| crystal | space group | system | method | V/N [A^3/atom] | observed |
|---|---|---|---|---|---|
| ordered Mo0.5W0.5C | P-3m1 | - | PET-OMAD-S (machine-learned potential) | 10.3 | - |
| CdMg2N2 | P-3m1 | - | MS2 | 12.6 | - |
| KNa2CuO2 | I4mm | at 4 gigapascals | r2SCAN meta-GGA | 15.0 | - |
| CdAs2O6 | P-31m | +1.5% [0001] uniaxial strain | DFT-LDA | 11.0 | unstrained CdAs2O6 (P-31m): volume 10.91 Å³/atom (293 K, diffraction) |